Crystal & Space group & Case & lab value & Theory & Remark & ρ(300 K) [μΩ cm] \\
\hline
Nb2TaCN2 & P3m1 & - & - & DFT (r2SCAN) & - & 22.7 \\
rocksalt hafnium(III) nitride & - & - & resistivity = 33 μΩ cm (295 K, handbook value) & DFT (PBEsol) & doubtful & 11.2 \\
NbVCB & P3m1 & - & - & DFT (r2SCAN) & - & 13.6 \\
NbW & Pm-3m & at the lattice parameters of WMo & - & DFT (r2SCAN) & - & 3.5 \\
lutecium & P6_3/mmc & -1% uniaxial strain parallel to [0001] & unstrained Lu (hcp, P63/mmc): resistivity = 58.2 μΩ cm (298 K) & DFT (r2SCAN) & - & 47.8 \\
TaTiCN & P4/mmm & - & - & DFT (PBEsol) & - & 17.5 \\
L12 Co3Ta & - & -1% uniaxial strain parallel to [001] & - & DFT (PBEsol) & - & 11.5 \\
Al3AgCo & P3m1 & at the lattice parameters of CoCuAl3 & - & DFT (PBEsol) & - & 6.0 \\
Ga2Au & Fm-3m & - & resistivity = 13 μΩ cm (295 K, quoted from Jan et al.) & DFT (r2SCAN) & - & 10.2 \\
body-centered cubic vanadium metal & - & +0.5% uniaxial strain parallel to [001] & unstrained V (bcc, Im-3m): resistivity = 20.1 μΩ cm (300 K, recommended, pure, corrected for thermal expansion) & DFT (PBEsol) & - & 23.9 \\
elemental lithium & Fm-3m & (110)-plane biaxial strain: +3.6% & unstrained Li (bcc, Im-3m): resistivity = 8.55 μΩ cm (273 K) & DFT (r2SCAN) & - & 8.3 \\
B2 TiRu & Pm-3m & at 3 GPa & - & DFT (PBEsol) & - & 4.9 \\